Computed values

According to DFT-LDA, TaPt2 (Immm) has a V/N of 15.4 A^3/atom. Measurements on TaPt2 (Cmcm) find a volume of 15.90 Å³/atom (diffraction). According to PBEsol on HSE06 bands with spin–orbit coupling, BeCN2 (I-4m2) (+1.5% biaxial strain in the (001) plane) has an electron mobility (directional average, 300 K) of 110.6 cm2/V·s, an average electron mobility in the strained plane at 300 K of 47.37 cm2/V·s, an electron mobility μ_⊥ (perpendicular to the strained plane, T = 300 K) of 237.1 cm2/V·s, a hole mobility at 300 K averaged over x, y and z of 111.7 cm2/V·s, a hole mobility at 300 K averaged over directions in the strained plane of 57.01 cm2/V·s and a μ_p normal to the strained plane at 300 K of 221.0 cm2/V·s.